Simulation summary

With HSE03+SOC, we obtain for C₂SSeZr₄ (P6̄m2) a volume of 15.8 Å³/atom.

With DFT (LDA), we obtain for monoclinic HfO2 (P21/c) a calculated smallest direct gap of 3.931 eV. As measured, it has a smallest direct gap of 5.61 eV (monoclinic, powder, 300 K, diffuse reflectance).

With BEEF-vdW, we obtain for MgS₂TeZn₂ (Imm2) a mean electron mass of 0.17 m_e.

Calculations on fluorite-type PtSn₂ (Fm3̄m) with vdW-DF yield a volume of 25.3 Å³/atom. In the lab, it shows a volume of 22.25 Å³/atom (diffraction).

Calculations on H₆OsY (R3̄m) with DFT (LDA) yield a net moment of 0.04 μB/atom.

With DFT (PBEsol), we obtain for GeSi₂ (I4₁/amd) a volume of 20.8 Å³/atom.

Calculations on AgAsS (Pnma) with DFT (PBEsol) yield a lattice constant a of 11.86 Å, a lattice constant b of 3.885 Å, a lattice constant c of 5.913 Å, a density of 5.239 g/cm³ and a mean distance to the nearest neighbour of 2.324 Å.

With hybrid DFT (HSE06), we obtain for GdAuF6 (R-3) a volume of 19.1 Å³/atom.

Calculations on Cd3HgS4 (Cmmm) with DFT (r2SCAN) yield a lowest optical phonon at the zone centre (negative if imaginary) of -127.5 cm⁻¹.

Calculations on scheelite-type MoO₄Pb (at 12 GPa) with hybrid DFT (HSE06) yield a calculated smallest direct gap of 3.096 eV.

With DFT (PBEsol), we obtain for CoFeNi₂ (P4/mmm) an energy of formation of -0.06 eV/atom.

Calculations on MnPt₄Ti₂V (Cmmm) with PBEsol+SOC (remark: doubtful) yield a net moment of 0.29 μB/atom.

With DFT (r2SCAN), we obtain for FePt₄ (I4/m) a density of states within about 0.2 eV of the Fermi level of 0.999 states/eV per atom, a spin polarisation near the Fermi level of -42.59 % and a largest spin moment on one atom of 3.468 μB.

Calculations on AgCoNi (I4mm) with DFT (PBEsol) yield a volume of 12.6 Å³/atom.

Calculations on Cd₃MgS₂Se₂ (R3m) (at 6 GPa) with DFT (PBEsol) yield a volume of 23.6 Å³/atom.

Calculations on As₂Cd (P3̄m1) with optPBE-vdW yield a volume of 23.9 Å³/atom.

With DFT (r2SCAN), we obtain for Ti2VB6 (P6/mmm) an energy of formation of -1.00 eV/atom.

With DFT (PBEsol), we obtain for Au₂KNaTe₂ (P3̄m1) (on the lattice of KNaAg2Te2) a calculated band gap of 0.00 eV.

With DFT (r2SCAN), we obtain for CsH₂Rb (R3m) a hole mass (harmonic mean over directions) of 0.887 m_e.

With DFT (PBEsol), we obtain for tetragonal O₂Zr (+3% uniaxial strain along [100], other dimensions held) a calculated band gap of 3.72 eV. In the lab, unstrained O2Zr (tetragonal, P42/nmc) shows a band gap of 5.8 eV.

With DFT (r2SCAN), we obtain for Al₂B₂N₅Y (Imm2) a calculated smallest direct gap of 1.552 eV.

Calculations on GeLa₄P (P4/mmm) with DFT (PBEsol) yield a lowest optical phonon at the zone centre (negative if imaginary) of 62.89 cm⁻¹, a resistivity from phonons at 300 K (in the basal plane) of 39.28 μΩ cm, a resistivity from phonons at 300 K (along c) of 39.74 μΩ cm, an electron-phonon coupling constant λ of 0.350 and an electrons' mean free path at 300 K of 5.420 nm.

Calculations on Cr₂GaInO₈ (Imm2) with hybrid DFT (HSE06) yield a largest spin moment on one atom of 1.200 μB.

Calculations on GaH₄Rb (F4̄3m) (-0.5% biaxial strain in the (111) plane) with DFT (PBEsol) yield an energy relative to the unstrained cell of 0.050 meV/atom and a mean in-plane stress, positive in tension of -0.095 GPa.